Task: estimate the PET-OMAD-S (machine-learned potential) result for AuIn2 in R3m (+0.75% uniaxial strain along [0001]).
Answer: volume 22.7 Å³ per atom
Experimentally, unstrained AuIn2 (Fm-3m) has a volume of 22.91 Å³/atom (diffraction).

Task: estimate the MACE-MPA-0 (machine-learned potential) result for Ti4C3N in No. 166 ((0001) plane strained biaxially by -2.25%).
Answer: volume 9.7 Å³ per atom

Task: estimate the PBE result for ZrWSe5 in I4mm.
Answer: volume 41.2 Å³ per atom

Task: estimate the r2SCAN result for Ti2CuAl in No. 123 (remark: doubtful).
Answer: volume 15.2 Å³ per atom